Calculated properties

When ZnGeO3 (#12) is calculated with DFT-LDA, the calculated direct gap E_g,dir is 1.610 eV. When Ge3SeTe2 (#156) (ε_biax = +2.4% in the (0001) plane, all other strains zero) is calculated with HSE06 hybrid DFT, the calculated direct gap E_g,dir is 1.061 eV, the E_strain is 10.71 meV atom⁻¹ and the avg. in-plane stress (+ = tension) is 2.611 GPa. When GeSSe (P21/m) is calculated with r2SCAN meta-GGA (remark: doubtful: the gap is so narrow that the bands may be crossed or inverted), the calculated direct gap E_g,dir is 0.413 eV. We ran HSE06 hybrid DFT on KHCl2 (#140) and found that its calculated direct gap E_g,dir is 6.895 eV. When SrBeSbH (P3m1) (+3% uniaxial strain along [0001], other dimensions held) is calculated with DD-PBE0, the calculated direct gap E_g,dir is 2.745 eV. When NaTl4Br3I2 (C2/m) is calculated with DD-RSH-CAM+SOC, the calculated direct gap E_g,dir is 3.769 eV. When NaBaHgBi (#216) is calculated with HSEsol, the calculated direct gap E_g,dir is 1.043 eV. When chalcopyrite MgSiAs2 (#122) ((100) plane strained biaxially by +1.6%) is calculated with DD-r2SCANH, the calculated direct gap E_g,dir is 2.039 eV. In experiments on unstrained MgSiAs2 (I-42d), the band gap is 1.83 eV. We ran DFT (PBEsol) on Ga2Al2AsP3 (P3m1) and found that its calculated direct gap E_g,dir is 1.306 eV. When Mg2YNbO6 (R3) (on the lattice of Mg2ScNbO6) is calculated with WC, the calculated direct gap E_g,dir is 3.778 eV. When B3GaP4 (#156) is calculated with HISS+SOC (remark: doubtful), the calculated direct gap E_g,dir is 1.932 eV. When BeHgS2 (#115) is calculated with WC, the calculated direct gap E_g,dir is 0.997 eV.